| crystal | symmetry | observed | functional | volume per atom [Å³/atom] |
|---|---|---|---|---|
| tetragonal tungstic oxide | P4/ncc | volume 13.74 Å³/atom (diffraction) | WC | 13.5 |